DFT results

Compound & Symmetry & Functional & V/N [Å³/atom] & observed \\
\hline
Sc2 Te3 & No. 15 & BEEF-vdW & 30.8 & Sc2 Te3 (Fddd): volume 29.41 Å³/atom (298 K, diffraction) \\